First-principles data

According to DFT-PBE, NiS (Fm-3m) has a volume of 13.3 Å³ per atom. Experiment gives NiS (R3m) a volume of 14.02 Å³/atom (diffraction).